Calculated properties

[PBE] Gd4O4Se3 [Amm2]: largest site-resolved magnetic moment = 6.79 μ_B, μ_0M_s = 0.00 T, FM stabilisation energy against the most favourable competing order = -9 meV per magnetic atom
[r²SCAN+rVV10] LiAuCl2 [P42/mcm]: ΔE_f = -1.10 eV per atom
[r²SCAN+rVV10] cesium magnesium ferrocyanide (Cs2MgFe(CN)6) [Fm-3m, #225]: volume per atom = 17.2 A^3/atom
[G0W0 with the Wannier-Mott model (from r²SCAN)] indium monochloride (InCl) [Cmcm, #63]: lowest direct excitonic transition energy from G₀W₀ and the Bethe–Salpeter equation = 2.18 eV
[r2SCAN] RuMg8Gd [P4/mmm, #123]: volume per atom = 22.0 A^3/atom
[r2SCAN] GaMn2Li2Te5 [C2/m, #12]: largest site-resolved magnetic moment = 4.31 μ_B, μ_0M_s = 0.00 T, magnitude of the spin polarisation P at the Fermi energy = 0.0 %, FM stabilisation energy against the most favourable competing order = -45 meV per magnetic atom
[r2SCAN] HgGd [Pm-3m, #221]: elastic shear modulus = 25 GPa, elastic modulus (E) = 67 GPa
[r²SCAN+U] MoAlO4 [P-1, #2]: net spin moment = 0.00 Bohr magnetons per atom
[PBE] perovskite-type Rh3HoB (remark: 4f moments left out): net spin moment = 0.00 Bohr magnetons per atom
[HSE06] AuLuTe2 [Pna21, #33]: calculated E_g (direct) = 1.52 eV
[r²SCAN+rVV10] CsCu2Cl3 [Cmcm]: volume per atom = 24.7 A^3/atom [lab value: volume = 26.32 Å³/atom (diffraction)]
[r2SCAN] Ru2CuLiO6 [Immm, #71]: ΔE_f = -1.22 eV per atom
[HSE06] CaAlSiH [P3m1]: calculated E_g (direct) = 1.70 eV
[r2SCAN] AuLiS [Fddd, #70]: ΔE_f = -0.83 eV per atom
[r2SCAN] VTa3Ti4 [Im-3m, #229], without spin polarization: crystal density = 9.66 g/cc, E_coh = 5.74 eV per atom, density of states at the Fermi level = 2.113 per eV per atom
[r²SCAN+U] ReVF6 [R3, #146]: ΔE_f = -2.56 eV per atom
[DD-r²SCANH with spin-orbit coupling] TaLiO2 [P63/mmc, #194]: difference between the lowest direct and fundamental band gaps (E_dir − E_g) in DD-r2SCANH = 0.00 eV
[r2SCAN] PtAgKF6 [P312, #149]: net spin moment = 0.00 Bohr magnetons per atom
[r2SCAN] TlCsF4 [I41/a, #88]: ΔE_f = -2.30 eV per atom
[PBE] Er2SrBaSe4S [Cmcm, #63]: crystal density = 5.80 g/cc
[r²SCAN+rVV10] Au3TeBr [R3m]: ΔE_f = 0.10 eV per atom
[r²SCAN+U fit to orders] Fe3CoCs3O8 [P1, #1], transition: Curie: paramagnetic Curie temperature θ_p by total-energy mapping of magnetic orders = -2074 K
[DD-r²SCANH with spin-orbit coupling] AlNaK2As2 [Ibam, #72]: calculated E_g = 2.42 eV
[r²SCAN+rVV10] Li3FeN2 [Ibam]: calculated E_g (direct) = 1.80 eV
[r2SCAN] Y3CuAl3Ge2 [P-62m]: ΔE_f = -0.73 eV per atom
[r²SCAN+rVV10] SnCdAg2Se4 [Pmn21, #31]: elastic shear modulus = 11 GPa, elastic modulus (E) = 32 GPa
[r²SCAN+U] FeMnF6 [P-1, #2]: ΔE_f = -2.68 eV per atom
[r2SCAN] Cu3Ca3Si4 [Cmcm, #63]: volume per atom = 19.0 A^3/atom
[PBE] MgEuLa [I4mm, #107]: crystal density = 5.08 g/cc, E_coh = 2.60 eV per atom, density of states at the Fermi level = 1.05 per eV per atom
[r2SCAN] Al2MgSi2C4 [P-3m1, #164]: net spin moment = 0.00 Bohr magnetons per atom
[HSE06] Au2RbBr6Cl [Cc, #9]: calculated E_g = 1.68 eV
[PBE] copper(II) metasilicate (CuSiO3) [Pmma, #51]: largest site-resolved magnetic moment = 0.62 μ_B, μ_0M_s = 0.00 T, FM stabilisation energy against the most favourable competing order = -28 meV per magnetic atom